When Bi2Te3 (R-3m) is measured, the smallest direct gap is 0.18 eV. We ran HSE06+D3 on tellurobismuthite (Bi₂Te₃) and found that its computed direct gap Eg^dir is 0.63 eV.
In experiments on Bi3O4Cl (C2/c), the volume is 18.66 Å³/atom (293 K, diffraction). When Bi₃O₄Cl (C2/c) is calculated with r2SCANh, the volume is 19.0 Å³/atom.
In experiments on C (Fd-3m), the zone-centre LO phonon is 1330 cm⁻¹ (diamond). We ran LDA on diamond (C) and found that its ω_max(Γ) with LO-TO splitting is 1323 cm^-1.
In the lab, Na2MnGe2Se6 (I4/mcm) shows a volume of 26.19 Å³/atom (153 K, diffraction). We ran rev-vdW-DF2 on Na₂MnGe₂Se₆ (I4/mcm) and found that its volume is 26.0 Å³/atom.